Calculated properties

compound  symmetry  system  experimental value  functional  remark  result
CsPbI2Br  Pmmm  -  CsPbI2Br (P21/m): volume 48.16 Å³/atom (295 K, diffraction)  optB88-vdW  -  average volume per atom 46.5 Å³ per atom
rhombohedral InScTe2  R-3m  -  -  vdW-DF  -  average volume per atom 34.0 Å³ per atom
tetragonal Bi2AgCa  P4/nmm  -  -  r2SCAN  -  B_0 45 GPa
monoclinic Pt2Sn2TiSe10  C2/m  under 3 GPa  -  LDA  -  theoretical energy band gap 0.00 eV
orthorhombic Al4Se4TeS  Pmm2  -1.5% biaxial strain parallel to (100)  -  CHGNet 0.3.0 (machine-learned potential)  -  average volume per atom 27.6 Å³ per atom
trigonal MoCsTeO6  P312  -  -  r2SCAN  -  lattice parameter a 5.346 Å; c-axis lattice parameter 6.605 Å; density 4.596 g cm⁻³; average nearest-neighbor distance 2.083 Å
NbReSe4  -  sheet  -  r2SCAN  -  theoretical energy band gap 1.19 eV
tetragonal zinc phosphide  -  -1% biaxial strain parallel to (001)  -  PBEsol  doubtful: the gap is so narrow that the bands may be inverted  hole effective mass (harmonic mean over directions) 0.202 m_e
FeRh4ZnIn2  P4/mmm  -  -  rVV10  -  B_0 163 GPa
monoclinic C10H16N4O4  P2_1/c  -  -  GW (G0W0@PBEsol)  -  theoretical energy band gap 5.91 eV
tetragonal Ni4AgPtFe2  P4/mmm  -  -  PBEsol  -  C44 126.8 GPa; polycrystalline Poisson's ratio ν (Hill average) 0.308; longitudinal sound speed in the polycrystalline material 5.435 km s⁻¹; transverse acoustic velocity v_T in polycrystalline form 2.860 km s⁻¹; Θ_D (elastic) 414.8 K
orthorhombic FeMg2O4  Cmmm  magnetic configuration: parallel  -  LDA  -  N(E) within ~0.4 eV of E_F 0.473 states/eV per atom; spin polarisation in the vicinity of the Fermi level -99.88 %; highest spin moment of any atom 1.634 Bohr magnetons
monoclinic AlTeS  P2_1/c  using the InTeS cell parameters  -  HSE06  -  theoretical energy band gap 0.00 eV
tetragonal Al8Cu  I4/mmm  -1% biaxial strain parallel to (001)  -  PBEsol  -  N(E) within ~0.2 eV of E_F 0.323 states/eV per atom; strain energy per atom 2.253 meV/atom; mean in-plane stress (negative in compression) -2.195 GPa
Hg4Zn2S3Te3  P3m1  -  -  B3LYP  -  theoretical min. direct gap 0.600 eV
MgHg2Zn2Se5  C2221  -  -  HSE06  -  average volume per atom 26.2 Å³ per atom
tetragonal NiRh5Ir4  P4/mmm  -0.5% uniaxial strain parallel to [001]  -  r2SCAN  -  lattice parameter a 2.705 Å; c-axis lattice parameter 18.64 Å; density 16.33 g cm⁻³; average nearest-neighbor distance 2.656 Å; d_min(Ni–first shell) 2.563 Å; longest Ni bond length in the first coordination shell 2.705 Å
tetragonal AlRh6Zr  P4/mmm  +1% biaxial strain parallel to (001)  -  SevenNet-0 (machine-learned potential)  -  average volume per atom 15.0 Å³ per atom
GdGaO3  Pm-3m  on the lattice of LaGaO3  -  LDA  -  total magnetic moment per atom 1.40 Bohr magnetons per atom
rhombohedral Ga2NiPt4La  R-3m  -  -  r2SCAN  -  N(E) within ~0.2 eV of E_F 0.681 states/eV per atom
tetragonal SnSeS  P4/mbm  using the PbSeS cell parameters  SnSeS (alloy, P-3m1): band gap 1.59 eV (nanostructure, diffuse reflectance)  HSE06  -  theoretical energy band gap 0.00 eV
tetragonal zirconium titanate (ZrTiO4)  P-42_1m  +2% uniaxial strain parallel to [001]  unstrained ZrTiO4 (alloy, Pbcn): band gap 3.65 eV (diffuse reflectance at room temperature)  GW (G0W0@r2SCAN)  -  theoretical energy band gap 3.81 eV
monoclinic calcium pyrophosphate (Ca2P2O7)  C2/m  -  -  r2SCAN+D3(BJ)-ATM  -  hole effective mass (harmonic mean over directions) 2.537 m_e
LiNbO3-type zinc metatitanate  R3c  +1.5% shear deformation between [0001] and [1-100]  unstrained ZnTiO3 (R-3): band gap 3.1 eV  PBEsol  -  theoretical energy band gap 2.84 eV